Calculated properties

According to PBEsol, Cd5MgS5Se (P31m) has a cell volume per atom of 24.9 Å³/atom.
At the MACE-MPA-0 (machine-learned potential) level, L10 PdCo (-1% biaxial strain in the (001) plane) shows a cell volume per atom of 13.3 Å³/atom.
According to SevenNet-0 (machine-learned potential), Mg2PBr (R3m) (-2% biaxial strain in the (11-20) plane) has a cell volume per atom of 26.8 Å³/atom.
According to PBE, CdFeTe2 (P-4m2) (+3% biaxial strain in the (001) plane) has a cell volume per atom of 32.0 Å³/atom.
According to PBEsol, Mn3MgTe4 (P-4m2) has a cell volume per atom of 30.0 Å³/atom.
At the PBE level, Sc2LaSbO6 (R32) shows a cell volume per atom of 13.4 Å³/atom.
At the r2SCAN level, CoRu7 (P4/mmm) shows a cell volume per atom of 13.2 Å³/atom.
According to AM05, GaBP2 (R3m) (at 4.5 GPa) has a cell volume per atom of 15.3 Å³/atom.
At the PBE level, Lu2Ge2O5 (P-3m1) shows a cell volume per atom of 15.2 Å³/atom.
At the PBE+U level, K2NaNi2O4 (C2/c) shows a cell volume per atom of 17.1 Å³/atom.
At the PBE+D3(BJ) level, ReWNb2S8 (P3m1) shows a cell volume per atom of 17.9 Å³/atom.
According to PBEsol, WMoN2 (P3m1) (-3% biaxial strain in the (0001) plane) has a cell volume per atom of 11.1 Å³/atom.
At the PBE level, lutetium tantalate (P21) shows a cell volume per atom of 11.8 Å³/atom. In the lab, LuTaO4 (P2/c) shows a volume of 11.92 Å³/atom (diffraction).
According to PBE+D3(BJ), ordered MoS1.25Se0.75 (P3m1) has a cell volume per atom of 18.2 Å³/atom.
According to PET-OMat-S (machine-learned potential), VSiC2 (P3m1) has a cell volume per atom of 11.1 Å³/atom.
At the PBE level, WRh3 (P63/mmc) (+1% biaxial strain in the (0001) plane) shows a cell volume per atom of 14.5 Å³/atom. When unstrained WRh3 (P63/mmc) is measured, the volume is 14.00 Å³/atom (diffraction).
According to PBEsol, pyrite-type rhodium ditelluride has a cell volume per atom of 22.4 Å³/atom. Measurements on it find a volume of 22.27 Å³/atom (diffraction).
At the SevenNet-0 (machine-learned potential) level, rutile-type tantalum dioxide shows a cell volume per atom of 12.0 Å³/atom. In the lab, TaO2 (I41/a) shows a volume of 11.31 Å³/atom (diffraction).
According to PBE, NiDy2Ho (Pnma) has a cell volume per atom of 25.6 Å³/atom.
According to rVV10, Pd2Fe (P-3m1) has a cell volume per atom of 14.8 Å³/atom.
According to PET-OMat-S (machine-learned potential), YCr5Fe7 (Imm2) (-1% biaxial strain in the (001) plane) has a cell volume per atom of 12.3 Å³/atom.
At the PBEsol level, ordered In0.75Al0.25As (R3m) (-0.75% biaxial strain in the (0001) plane) shows a cell volume per atom of 27.0 Å³/atom.
According to PBEsol, NiAs (Cmc21) has a cell volume per atom of 13.9 Å³/atom. In the lab, it shows a volume of 14.27 Å³/atom (diffraction).
At the optB86b-vdW level, YHF (F-43m) (at 4 GPa) shows a cell volume per atom of 12.5 Å³/atom.
According to revPBE, Cu2CsBr3 (Cmcm) (-3.6% biaxial strain in the (001) plane) has a cell volume per atom of 34.4 Å³/atom. When unstrained Cu2CsBr3 (Cmcm) is measured, the volume is 29.52 Å³/atom (diffraction).
At the SevenNet-0 (machine-learned potential) level, wurtzite InAs (P63mc) shows a cell volume per atom of 29.6 Å³/atom. Experiment gives InAs (F-43m) a volume of 27.79 Å³/atom (diffraction).
According to PBEsol, bct tin (I4/mmm) (started as Immm) has a cell volume per atom of 26.0 Å³/atom. Experimentally, it has a volume of 29.51 Å³/atom (diffraction).
According to MACE-MPA-0 (machine-learned potential), NbTaLi2O6 (C2) (+0.5% uniaxial strain along [010]) has a cell volume per atom of 12.7 Å³/atom.
At the r2SCAN level, CeRu4P12 (Im-3) (at 8 GPa) shows a cell volume per atom of 14.8 Å³/atom.
At the GFN1-xTB (tight binding) level, zinc-blende indium nitride (-1.5% uniaxial strain along [110]) shows a cell volume per atom of 17.3 Å³/atom. In experiments on unstrained InN (P63mc), the volume is 15.39 Å³/atom (diffraction).
According to PBE, Sn2ZrBa3O9 (Cmmm) has a cell volume per atom of 14.9 Å³/atom.
At the optB88-vdW level, ZrWTe4 (P2/m) shows a cell volume per atom of 29.1 Å³/atom.